DFT results

crystal & space group & system & theory & remark & result & expt. \\
\hline
hafnium nitride & P6_3mc & - & PBEsol & - & longitudinal wave speed cL in a polycrystal 4.784 km s⁻¹; vt (polycrystal) 1.904 km s⁻¹; Debye temperature derived from elastic moduli 264.2 K & HfN (Fm-3m): Debye temperature 421 K (calorimetric) \\
palladium & Fd-3m & - & MEAM (force field) & - & longitudinal wave speed cL in a polycrystal 4.981 km s⁻¹; vt (polycrystal) 2.776 km s⁻¹; Debye temperature derived from elastic moduli 364.6 K & Pd (Fm-3m): longitudinal speed of sound 4.68 km/s (polycrystal); Pd (fcc, Fm-3m): transverse speed of sound 1900 m/s; Pd (phase not stated): Debye temperature 274 K (mostly from low-temperature calorimetry) \\
MgAg2 intermetallic & Fd-3m & - & EAM (force field) & - & longitudinal wave speed cL in a polycrystal 4.114 km s⁻¹; vt (polycrystal) 2.007 km s⁻¹; Debye temperature derived from elastic moduli 249.2 K & - \\
HfCu intermetallic & Pm-3m & - & MACE-MPA-0 (machine-learned potential) & - & longitudinal wave speed cL in a polycrystal 3.908 km s⁻¹; vt (polycrystal) 1.965 km s⁻¹; Debye temperature derived from elastic moduli 255.8 K & - \\
cesium hexabromostannate & Fm-3m & - & PET-MAD-S 1.6 (machine-learned potential) & - & longitudinal wave speed cL in a polycrystal 2.074 km s⁻¹; vt (polycrystal) 1.157 km s⁻¹; Debye temperature derived from elastic moduli 115.7 K & - \\
rock-salt germanium selenide & Fm-3m & - & LDA & - & longitudinal wave speed cL in a polycrystal 4.856 km s⁻¹; vt (polycrystal) 2.923 km s⁻¹; Debye temperature derived from elastic moduli 344.2 K & - \\
magnesium oxide & Fm-3m & - & MACE-MPA-0 (machine-learned potential) & - & longitudinal wave speed cL in a polycrystal 9.300 km s⁻¹; vt (polycrystal) 5.739 km s⁻¹; Debye temperature derived from elastic moduli 885.6 K & longitudinal speed of sound 9.32 km/s (293 K), transverse speed of sound 5.76 km/s (293 K), Debye temperature 950 K (cubic, single crystal) \\
CsCl-type IrAl & - & - & r2SCAN & - & longitudinal wave speed cL in a polycrystal 5.443 km s⁻¹; vt (polycrystal) 2.857 km s⁻¹; Debye temperature derived from elastic moduli 400.3 K & - \\
MnFeCo6 intermetallic & Fm-3m & in the unit cell of MnFePd6 & SevenNet-l3i5 (machine-learned potential) & - & longitudinal wave speed cL in a polycrystal 4.148 km s⁻¹; vt (polycrystal) 2.196 km s⁻¹; Debye temperature derived from elastic moduli 297.4 K & - \\
lithium niobium sulfide (Li3NbS4) & P-43m & - & PET-MAD-S 1.6 (machine-learned potential) & - & longitudinal wave speed cL in a polycrystal 3.015 km s⁻¹; vt (polycrystal) 1.401 km s⁻¹; Debye temperature derived from elastic moduli 154.6 K & - \\
potassium tantalum niobium oxide (K2TaNbO6) & Fm-3m & - & PET-OMAD-S (machine-learned potential) & - & longitudinal wave speed cL in a polycrystal 7.602 km s⁻¹; vt (polycrystal) 4.434 km s⁻¹; Debye temperature derived from elastic moduli 628.0 K & - \\
indium suboxide & Pn-3m & - & CHGNet 0.3.0 (machine-learned potential) & - & longitudinal wave speed cL in a polycrystal 2.841 km s⁻¹; vt (polycrystal) 0.611 km s⁻¹; Debye temperature derived from elastic moduli 73.36 K & - \\
rock-salt SnSe & Fm-3m & - & LDA & - & longitudinal wave speed cL in a polycrystal 4.141 km s⁻¹; vt (polycrystal) 2.349 km s⁻¹; Debye temperature derived from elastic moduli 262.1 K & SnSe (Pnma): transverse speed of sound 1250 m/s (ultrasonic pulse echo); SnSe (orthorhombic distorted rock salt, Pnma): Debye temperature 188 K (300 K); SnSe (α, Pnma): longitudinal speed of sound 2717 m/s, or 2.717 km/s \\
rock-salt CrN & Fm-3m & - & CHGNet 0.3.0 (machine-learned potential) & not the ground state & longitudinal wave speed cL in a polycrystal 6.040 km s⁻¹; vt (polycrystal) 2.710 km s⁻¹; Debye temperature derived from elastic moduli 437.6 K & - \\
fcc hafnium & - & - & MACE-MPA-0 (machine-learned potential) & - & longitudinal wave speed cL in a polycrystal 3.362 km s⁻¹; vt (polycrystal) 1.511 km s⁻¹; Debye temperature derived from elastic moduli 180.4 K & Hf (P63/mmc): longitudinal speed of sound 3.86 km/s (ultrasonic), Debye temperature 254 K; Hf (hcp, P63/mmc): transverse speed of sound 2000 m/s \\
cuprite-type Ag2O & Pn-3m & - & PBE & - & longitudinal wave speed cL in a polycrystal 3.367 km s⁻¹; vt (polycrystal) 0.596 km s⁻¹; Debye temperature derived from elastic moduli 76.21 K & Debye temperature 90 K \\
C15 HfZn2 & Fd-3m & - & r2SCAN & - & longitudinal wave speed cL in a polycrystal 4.475 km s⁻¹; vt (polycrystal) 2.536 km s⁻¹; Debye temperature derived from elastic moduli 332.2 K & Debye temperature 289 K (cubic Laves phase, MgCu2 type, polycrystal, calorimetric, at 0 K, zero field) \\
Ni7Pd & Fm-3m & - & EAM (force field) & - & longitudinal wave speed cL in a polycrystal 5.442 km s⁻¹; vt (polycrystal) 2.841 km s⁻¹; Debye temperature derived from elastic moduli 419.5 K & - \\
double perovskite Cs2AgInF6 & Fm-3m & - & PBEsol & - & longitudinal wave speed cL in a polycrystal 3.484 km s⁻¹ & - \\
In3PAs2 & Imm2 & - & r²SCAN+rVV10 & - & longitudinal wave speed cL in a polycrystal 4.412 km s⁻¹; vt (polycrystal) 2.383 km s⁻¹; Debye temperature derived from elastic moduli 263.2 K & - \\
CdO & Fm-3m & - & PW91 & - & longitudinal wave speed cL in a polycrystal 5.093 km s⁻¹; vt (polycrystal) 2.595 km s⁻¹; Debye temperature derived from elastic moduli 362.9 K & Debye temperature 450 K \\
L12 NbZn3 & Pm-3m & - & SevenNet-l3i5 (machine-learned potential) & - & longitudinal wave speed cL in a polycrystal 4.867 km s⁻¹; vt (polycrystal) 2.322 km s⁻¹; Debye temperature derived from elastic moduli 312.6 K & - \\
Pd3Hg intermetallic & Pm-3m & - & MACE-MPA-0 (machine-learned potential) & - & longitudinal wave speed cL in a polycrystal 3.624 km s⁻¹; vt (polycrystal) 1.655 km s⁻¹; Debye temperature derived from elastic moduli 217.0 K & - \\
Na2CdSi & F-43m & - & PBE & - & longitudinal wave speed cL in a polycrystal 3.786 km s⁻¹; vt (polycrystal) 2.012 km s⁻¹; Debye temperature derived from elastic moduli 242.1 K & - \\